Al6GaBAs8 (P3m1, no. 156) by MS2 -> hole eff. mass (directional harmonic avg.) 0.263 m_0
CdAsSe3 (R-3, no. 148) by rVV10 (remark: doubtful) -> hole eff. mass (directional harmonic avg.) 0.652 m_0
RbYCdAs2 (Cmc21, no. 36) by PBE+rVV10L -> hole eff. mass (directional harmonic avg.) 0.433 m_0
PtS2 (P-3m1, no. 164), isolated sheet, 3-layer slab by PBE+D3(BJ) (remark: doubtful) -> hole eff. mass (directional harmonic avg.) 0.982 m_0
SnGeSe3S, sheet by PBE+D3(BJ) -> hole eff. mass (directional harmonic avg.) 0.323 m_0
InGaSe2 (R3m) by DFT (PBEsol) (remark: doubtful: the gap is so narrow that the bands may be inverted) -> hole eff. mass (directional harmonic avg.) 0.093 m_0
Al3AsN2 (Cmc21, no. 36) by BLYP -> hole eff. mass (directional harmonic avg.) 0.967 m_0
Zr2SnGeSi2N8 (Pm, no. 6) by DFT-LDA (remark: doubtful) -> hole eff. mass (directional harmonic avg.) 1.622 m_0
YTaO4 (P21, no. 4) by RPBE -> hole eff. mass (directional harmonic avg.) 1.843 m_0
Sn6SiGeO16 (Pmmm, no. 47) by LAK -> hole eff. mass (directional harmonic avg.) 1.495 m_0
Hf2TiSi3C6 (Cm, no. 8) by mBJ (remark: doubtful) -> hole eff. mass (directional harmonic avg.) 1.313 m_0
CdSO4 (Cmcm) by DFT (PBEsol) -> hole eff. mass (directional harmonic avg.) 3.133 m_0
Al3GaAs4 (P-43m, no. 215) by mBJ -> hole eff. mass (directional harmonic avg.) 0.276 m_0
AgP2SbSe6 (C2, no. 5), isolated sheet, 1-layer slab by r²SCAN+rVV10 -> hole eff. mass (directional harmonic avg.) 0.989 m_0
CsRb3Li2In2Cl12 (R3m, no. 160) by r2SCAN meta-GGA -> hole eff. mass (directional harmonic avg.) 1.610 m_0, enthalpy of mixing ΔH_mix from the R-3m end members Cs2LiInCl6 and Rb2LiInCl6 1.052 meV atom⁻¹
Bi4Sb2S9, isolated sheet by DFT (PBEsol) (remark: doubtful) -> hole eff. mass (directional harmonic avg.) 1.123 m_0
CdZn5TeS2Se3 (Cm) by DFT-LDA -> hole eff. mass (directional harmonic avg.) 0.246 m_0, enthalpy of mixing ΔH_mix from the Cm end members CdZn5S3Se3 and CdZn5Te3Se3 13.99 meV atom⁻¹
HfZrTiSiO8 (Imm2, no. 44) by DFT (PBEsol) -> hole eff. mass (directional harmonic avg.) 1.784 m_0, Hill-averaged shear modulus GH 103.3 GPa, Young's modulus E in the Hill approximation 268.9 GPa, highest Gamma-point phonon wavenumber of the calculated cell 833.6 1/cm, polycrystalline Poisson's ratio ν (Hill average) 0.301, aggregate compressional wave velocity VP 7.728 km/s
W2Mo2SeTe7 (Pm) by rev-vdW-DF2 (remark: doubtful) -> hole eff. mass (directional harmonic avg.) 1.759 m_0
KCu3S2 (C2/m) by DFT (PBEsol) (remark: doubtful) -> hole eff. mass (directional harmonic avg.) 0.763 m_0
Ta3NbO10 (Pm) by DFT (PBE) (remark: doubtful) -> hole eff. mass (directional harmonic avg.) 5.207 m_0
Si2GeO6 (C2, no. 5) by WC (remark: doubtful) -> hole eff. mass (directional harmonic avg.) 3.236 m_0
LiZnPTe4 (I-4, no. 82) by r2SCAN meta-GGA (remark: doubtful) -> hole eff. mass (directional harmonic avg.) 0.514 m_0
LaSiGeTaO8 (I-4m2) by r²SCAN+D3(BJ)-ATM -> hole eff. mass (directional harmonic avg.) 1.217 m_0, Hill-averaged shear modulus GH 77.68 GPa, Young's modulus E in the Hill approximation 206.6 GPa, elastic tensor component C11 373.6 GPa, elastic tensor component C12 61.10 GPa, elastic tensor component C13 138.4 GPa
Na2Bi2SeS3 (Imm2, no. 44) by DFT-LDA (remark: doubtful: the k-points may have missed a band edge, or a crossing of bands) -> hole eff. mass (directional harmonic avg.) 0.116 m_0
K4Ag2NbVS8 (F222, no. 22) by r2SCAN meta-GGA -> hole eff. mass (directional harmonic avg.) 1.495 m_0, enthalpy of mixing ΔH_mix from the Fddd end members K2AgVS4 and K2AgNbS4 0.774 meV atom⁻¹
Tl6Al4Ga2S3Se9 (Cm, no. 8) by PBE+D3(BJ) -> hole eff. mass (directional harmonic avg.) 0.976 m_0, enthalpy of mixing ΔH_mix from the P3m1 end members Tl2Ga2SSe3 and Tl2Al2SSe3 -5.634 meV atom⁻¹
CdGa2S4 (Ama2) by r2SCAN meta-GGA -> hole eff. mass (directional harmonic avg.) 0.605 m_0 [lab value: CdGa2S4 (I-4): hole mass 0.59 m_e (single crystal, 10 K, analysis of measured exciton spectra)]
ScInN2 (Pmmn, no. 59) by DFT (PBE) -> hole eff. mass (directional harmonic avg.) 0.575 m_0
Cd2ZnSeTe2 (Imm2, no. 44) by DFT-LDA -> hole eff. mass (directional harmonic avg.) 0.100 m_0
ScInAlN3 (P3m1, no. 156) by DFT (PBE) (remark: doubtful) -> hole eff. mass (directional harmonic avg.) 0.693 m_0
InAlP2 (P3m1) by DFT (PBEsol) -> hole eff. mass (directional harmonic avg.) 0.330 m_0